1. NaAlSiO4 (I-4): DFT (PBEsol) volume per atom 13 Å³ per atom; vs experimental value: NaAlSiO4 (P32): volume 13.44 Å³/atom (300 K, diffraction)
2. Ti2AlO5 (Cmcm): DFT (PBEsol) volume per atom 11 Å³ per atom
3. BaSrZr2O6 (Imm2): MACE-MPA-0 (machine-learned potential) volume per atom 15 Å³ per atom
4. Pd6NiBi (P4/mmm), -1% uniaxial strain along [001]: DFT (LDA) volume per atom 15 Å³ per atom
5. CsRb2AsO4 (I-42m): MACE-MPA-0+D3(BJ) (machine-learned potential) volume per atom 22 Å³ per atom
6. In2GaAl2N5 (I-4m2): PET-OMat-S+D3(BJ) (machine-learned potential) volume per atom 13 Å³ per atom
7. MnAg3Se4 (I-42m), spins alternating (001) planes: DFT (PBEsol) volume per atom 24 Å³ per atom
8. Hf6Zn4InPb (I4/mmm), +2% biaxial strain in the (001) plane: DFT (r2SCAN) volume per atom 20 Å³ per atom
9. hexagonal zirconium monoxide (P-62m), at 15 GPa: TPSS volume per atom 12 Å³ per atom; vs experimental value: ZrO (Fm-3m) at ambient pressure: volume 12.33 Å³/atom (diffraction)
10. C14H16N2Se6 (P-1), at 4 GPa: r2SCAN+D3(BJ) volume per atom 10 Å³ per atom
11. TaWIr6 (P-6m2), +2% biaxial strain in the (0001) plane: DFT (PBEsol) volume per atom 15 Å³ per atom
12. VMoB3 (Amm2), Amm2 order with 39% unlike pairs: DFT (r2SCAN) volume per atom 9 Å³ per atom
13. BaHfS3 (R-3): DFT (PBEsol) volume per atom 26 Å³ per atom
14. barium chromate (BaCrO4) (I4_1/a), at 5 GPa: hybrid DFT (HSE06) volume per atom 15 Å³ per atom; vs experimental value: BaCrO4 (Pnma) at ambient pressure: volume 15.38 Å³/atom (diffraction)
15. C3H3N3S3 (P-1), at 2 GPa: DFT (LDA) (remark: doubtful: the cell isn't fully relaxed) volume per atom 11 Å³ per atom; vs experimental value: C3H3N3S3 (P-1) at ambient pressure: volume 13.54 Å³/atom (173 K, diffraction)
16. ZrGeO4 (Cmmm): SCAN volume per atom 11 Å³ per atom; vs experimental value: ZrGeO4 (I41/a): volume 10.41 Å³/atom (diffraction)
17. cubic potassium tantalate, -1% biaxial strain in the (110) plane: DFT (PBEsol) volume per atom 13 Å³ per atom; vs experimental value: unstrained KTaO3 (Pm-3m): volume 12.69 Å³/atom (298 K, diffraction)
18. Rh3Ni (P63/mmc), at 8 GPa: DFT (PBEsol) volume per atom 13 Å³ per atom
19. Ta2CrRu (P4/mmm): optB86b-vdW volume per atom 15 Å³ per atom
20. PtNi3Si2 (P-6m2), at 4.5 GPa: DFT (r2SCAN) volume per atom 12 Å³ per atom
21. Au6CuAl2 (C2/m): DFT (PBEsol) volume per atom 16 Å³ per atom
22. GeCl3F3Si (C2/m), at 1 GPa: r2SCAN+D3(BJ) volume per atom 21 Å³ per atom
23. LaMnTiSn2 (I-4m2): DFT (r2SCAN) (remark: doubtful) volume per atom 24 Å³ per atom
24. Nb3VO10 (P1), -0.8% biaxial strain in the (001) plane: PET-OMAD-S (machine-learned potential) volume per atom 11 Å³ per atom
25. CaVO2H (P4/mmm): DFT (r2SCAN) volume per atom 11 Å³ per atom
26. CuAlSiTe4 (I-4), -1% biaxial strain in the (001) plane: hybrid DFT (HSE06) volume per atom 29 Å³ per atom
27. InScZnO4 (R3m), +1% biaxial strain in the (0001) plane: DFT (PBEsol) volume per atom 13 Å³ per atom
28. Ni3Ag6InSb (Cm), -0.5% uniaxial strain along [010]: DFT (PBEsol) volume per atom 16 Å³ per atom
29. Zr4MoCN4 (Imm2): MACE-MPA-0 (machine-learned potential) volume per atom 12 Å³ per atom
30. gamma-indium monoselenide (R3m), -1% uniaxial strain along [1-100]: HSE06+D3 volume per atom 30 Å³ per atom
31. HfTiPd2Ge4 (P4mm): HISS volume per atom 16 Å³ per atom
32. Nd2CoO4 (I4/mmm): DFT (r2SCAN) volume per atom 13 Å³ per atom